DFT results

Compound & Symmetry & Case & Functional & Remark & Result & experiment \\
\hline
V$_{5}$Cu & Cmmm & - & vdW-DF & - & volume 13.8 Å³/atom & - \\
NaZn$_{2}$GaO$_{4}$ & I$\bar{4}$2m & (110) biaxial strain, ε = +1% & LDA & - & strain energy E$_{s}$ 1.093 meV atom⁻¹; average in-plane stress (tensile positive) 1.493 GPa & - \\
RhTeS$_{2}$ & C2/m & (001) biaxial strain, ε = +1.6% & PBEsol & - & frequency of the lowest Γ-point optical mode (negative values denote imaginary frequencies) 60.45 cm^-1 & - \\
Al4ZrTiO10 & Amm2 & - & PBEsol & - & E$_{f}$ -3.12 eV/atom & - \\
ordered HgS$_{0.6}$Te$_{0.4}$ & R3m & - & Stillinger-Weber (force field) & - & G$_{H}$ 16.47 GPa; modulus of elasticity (Hill average) 44.79 GPa; single-crystal elastic constant C11 72.31 GPa; single-crystal elastic constant C12 41.17 GPa; single-crystal elastic constant C13 41.40 GPa; single-crystal elastic constant C33 87.05 GPa & - \\
LuPt & Cmcm & - & SG4 & - & frequency of the lowest Γ-point optical mode (negative values denote imaginary frequencies) 80.01 cm^-1 & - \\
CaLa2YRu & P4/mmm & on the lattice of SrLa2YRu & HISS+SOC & - & DOS within ~0.2 eV of E$_{F}$ 0.794 states/eV per atom & - \\
Sr$_{2}$TaNbO$_{7}$ & Cm & - & MACE-MPA-0 (machine-learned potential) & - & polycrystalline transverse sound velocity 2.084 km s⁻¹; Debye temperature from elastic wave velocities 264.5 K & - \\
ordered W$_{0.5}$Mo$_{0.5}$Al & Cmmm & - & r2SCAN & - & ρ$_{calc}$ 9.097 g/cm3; mean nearest-neighbour distance 2.701 Å; a-axis lattice constant 5.405 Å; b 8.348 Å; c-axis length 2.701 Å; average of the 12 shortest interatomic distances from the Al site 2.787 Å & - \\
La2NbAsO8 & I-4m2 & +2% biaxial strain in the (100) plane, other dimensions held & r2SCAN & without LO-TO splitting & highest phonon wavenumber at q = 0 (without LO–TO splitting) 857 cm^-1 & - \\
CrFeCoSn & F$\bar{4}$3m & - & r2SCAN & doubtful: the cells may be in different spin or electronic states, so their differences needn't come from the stated change; without LO-TO splitting & highest phonon wavenumber at q = 0 (without LO–TO splitting) 243 cm^-1 & - \\
WCuAl$_{2}$ & I4/mmm & - & PBEsol & - & frequency of the lowest Γ-point optical mode (negative values denote imaginary frequencies) 87.18 cm^-1 & - \\
Ba$_{2}$FeTaO$_{6}$ & Fm$\bar{3}$m & - & PBEsol+U+SOC & not the ground state & highest spin moment of any atom 4.366 Bohr magnetons; max. abs. orbital moment on a single atom 0.017 Bohr magnetons & - \\
BaSrAg4Ge2Si2 & Amm2 & - & MS1 & - & calculated band gap 0.00 eV & - \\
TaSiC$_{2}$ & R3m & - & LAK & - & volume 12.5 Å³/atom & - \\
ScHf$_{4}$Ti & Amm2 & (100) biaxial strain, ε = -2.4% & optB86b-vdW & - & DOS within ~0.2 eV of E$_{F}$ 0.756 states/eV per atom & - \\
Ba$_{4}$BiTe$_{2}$Br & I4/mmm & - & PBEsol+D3 & - & volume 40.6 Å³/atom & - \\
MgTl$_{2}$SiTe$_{4}$ & I$\bar{4}$2m & - & PET-OMat-S (machine-learned potential) & - & frequency of the lowest Γ-point optical mode (negative values denote imaginary frequencies) 16.26 cm^-1 & - \\
rhombohedral LaAlO$_{3}$ & - & uniaxial ε_[11$\bar{2}$0] = +2%, ε$_{⊥}$ = 0 & DD-PBE0 & - & calculated band gap 5.55 eV & unstrained LaAlO3 (perovskite, R-3c): band gap = 5.6 eV \\
Ca$_{2}$CrO$_{4}$ & I4/mmm & - & PBEsol+DMFT & - & maximum long-time d-shell magnetic moment in the paramagnetic phase 1.692 Bohr magnetons; largest instantaneous d-shell magnetic moment 2.253 Bohr magnetons; mass enhancement m*/m 3.428 & - \\
HfZrCdAg & P4mm & - & PET-MAD-S 1.6 (machine-learned potential) & doubtful: it relaxed to a cell whose proportions differ from the given one's by over 8% & single-crystal elastic constant C44 60.47 GPa; isotropic Poisson ratio (VRH) 0.328; v$_{L}$ (polycrystal) 3.606 km s⁻¹; polycrystalline transverse sound velocity 1.824 km s⁻¹; Debye temperature from elastic wave velocities 221.9 K & - \\
Lu3NbO7 & Cmcm & - & r²SCAN+D3(BJ)-ATM & doubtful & electron effective mass m* 2.26 m_0 & - \\
InS & Pnnm & -4.5% biaxial strain in the (010) plane & HSE06 & doubtful: the result may owe much to the strain of another method's geometry & calculated band gap 1.53 eV & unstrained InS (orthorhombic, Pnnm): band gap = 1.9 eV \\
chalcopyrite CuGaTe2 & I-42d & +0.75% uniaxial strain along [001] & r2SCAN & - & strain energy E$_{s}$ 0.240 meV atom⁻¹; applied uniaxial stress (σ > 0 for tension) 0.376 GPa & - \\
Mg$_{2}$Sc$_{2}$N$_{2}$SO & I4/mmm & - & MACE-MPA-0 (machine-learned potential) & - & Debye temperature from elastic wave velocities 793.5 K & - \\
CsRbNa2S2 & P4mm & - & r2SCAN & - & E$_{f}$ -1.30 eV/atom & - \\
SrMgPd6 & P4/mmm & - & PBEsol & - & single-crystal elastic constant C33 145.4 GPa; single-crystal elastic constant C44 53.23 GPa; isotropic Poisson ratio (VRH) 0.368; v$_{L}$ (polycrystal) 4.205 km s⁻¹; polycrystalline transverse sound velocity 1.923 km s⁻¹; Debye temperature from elastic wave velocities 253.8 K & - \\
delafossite AgInO2 & R-3m & - & r2SCAN & without LO-TO splitting & highest phonon wavenumber at q = 0 (without LO–TO splitting) 610 cm^-1 & highest zone-centre phonon = 614 cm⁻¹ (3-layer polytype, powder, Raman) \\
Pb$_{3}$HgSTe$_{3}$ & R3m & - & r2SCAN & - & volume 31.0 Å³/atom & - \\
Mg2ZnCdTe4 & Pm & -2.4% biaxial strain in the (001) plane & AM05 & - & volume 32.5 Å³/atom & - \\
K2TeCl4 & I4/mmm & - & PET-MAD-S 1.6 (machine-learned potential) & - & frequency of the lowest Γ-point optical mode (negative values denote imaginary frequencies) 50.93 cm^-1 & - \\
TlTeS & P1 & (001) biaxial strain, ε = +1.5% & HSE06 & - & calculated direct gap E$_{g}$,dir 1.673 eV & - \\